Computed values

MoN2Zr (P-6m2) (at 5 GPa) was studied in PW91, where its density of states within about 0.2 eV of the Fermi level equals 0.527 states/eV per atom and its mean Fermi velocity equals 2.663 10⁵ m/s.
Within PBE, Co3RuSi4 (R3) is found to have a density of states within about 0.2 eV of the Fermi level of 0.561 states/eV per atom, a spin polarisation near the Fermi level of -49.01 % and a largest spin moment on one atom of 0.292 μB.
Within PBEsol, B2Co3Pd (Fmm2) (+3% uniaxial strain along [001], other dimensions held) is found to have a density of states within about 0.2 eV of the Fermi level of 1.225 states/eV per atom, a spin polarisation near the Fermi level of -56.98 %, a largest spin moment on one atom of 1.030 μB and a uniaxial stress, positive in tension of 10.54 GPa.
CdHgAsCl (P3m1) was studied in PBE, where its density of states within about 0.2 eV of the Fermi level equals 0.160 states/eV per atom.
Within PBEsol, Ni3PtRu4 (P4/mmm) is found to have a density of states within about 0.2 eV of the Fermi level of 1.439 states/eV per atom.
Within r2SCAN, Ge2S3Se (P3m1) (on the lattice of Pt2S3Se) is found to have a density of states within about 0.2 eV of the Fermi level of 0.110 states/eV per atom.
A 2D form of AsGe2V (+0.5% biaxial strain in its plane) was studied in r²SCAN+rVV10, where its density of states within about 0.2 eV of the Fermi level equals 0.388 states/eV per atom.
PtS4W (P2/m) (at 0.5 GPa) was studied in rVV10, where its density of states within about 0.2 eV of the Fermi level equals 0.483 states/eV per atom.
cubic O3Re (+1% biaxial strain in the (110) plane) was studied in PW91 (remark: doubtful), where its density of states within about 0.2 eV of the Fermi level equals 0.226 states/eV per atom.
Within optB88-vdW, GeN4Si2Zn (I-4) (-2% uniaxial strain along [001]) (remark: doubtful) is found to have a density of states within about 0.2 eV of the Fermi level of 0.056 states/eV per atom.
Within optB88-vdW, ordered Sn0.3Si0.7 (I-4m2) (-1.5% uniaxial strain along [001]) is found to have a density of states within about 0.2 eV of the Fermi level of 0.133 states/eV per atom.
Within PBEsol, L21 Co2GeMn is found to have a density of states within about 0.2 eV of the Fermi level of 0.313 states/eV per atom, a mean Fermi velocity of 5.140 10⁵ m/s, a spin polarisation near the Fermi level of 96.85 %, a shear modulus (Hill average) of 103.8 GPa, a Young's modulus (Hill average) of 270.1 GPa and an elastic constant C11 of 311.2 GPa.
Within r2SCAN, CaCu5-type LaNi5 (-0.5% biaxial strain in the (0001) plane) is found to have a density of states within about 0.2 eV of the Fermi level of 0.679 states/eV per atom, a spin polarisation near the Fermi level of -55.81 % and a largest spin moment on one atom of 0.422 μB.
As measured, unstrained CMn3Sn (cubic antiperovskite, Pm-3m) has an ordered moment of 2.4 μB (powder, for Mn, neutron diffraction). Within LAK, CMn3Sn (Pm-3m) (-1% biaxial strain in the (001) plane) is found to have a density of states within about 0.2 eV of the Fermi level of 0.546 states/eV per atom, a spin polarisation near the Fermi level of -50.14 % and a largest spin moment on one atom of 3.060 μB.
La2PdPtSi4 (Amm2) was studied in PBEsol, where its density of states within about 0.2 eV of the Fermi level equals 0.355 states/eV per atom.
Within r2SCAN, CuRu (P-6m2) is found to have a density of states within about 0.2 eV of the Fermi level of 1.193 states/eV per atom and a mean Fermi velocity of 3.771 10⁵ m/s.
Within LDA, BiTiO3 (Pm-3m) (at 4 GPa) is found to have a density of states within about 0.2 eV of the Fermi level of 0.438 states/eV per atom.
AgCuIn (Imma) (on the lattice of AgCuHg) was studied in PW91, where its density of states within about 0.2 eV of the Fermi level equals 0.325 states/eV per atom.
Within PBE, ZnCdW2O6 (R3) (at 10 GPa) is found to have a density of states within about 0.2 eV of the Fermi level of 0.443 states/eV per atom.
Al2Co2Ti (I4mm) was studied in PBEsol, where its density of states within about 0.2 eV of the Fermi level equals 0.723 states/eV per atom.
Within PBE, Ag3In3SbSn (Pm) (-2.4% biaxial strain in the (010) plane) is found to have a density of states within about 0.2 eV of the Fermi level of 0.382 states/eV per atom, an energy relative to the unstrained cell of 1.994 meV/atom and a mean in-plane stress, positive in tension of -0.685 GPa.
PdPtTe2 (P-3m1) (at 3 GPa) was studied in r2SCAN, where its density of states within about 0.2 eV of the Fermi level equals 0.474 states/eV per atom.
Gd2PSe (R-3m) was studied in PBEsol (remark: doubtful), where its density of states within about 0.2 eV of the Fermi level equals 0.520 states/eV per atom.
Within AM05, Ba3C (P6_3/mcm) is found to have a density of states within about 0.2 eV of the Fermi level of 0.702 states/eV per atom.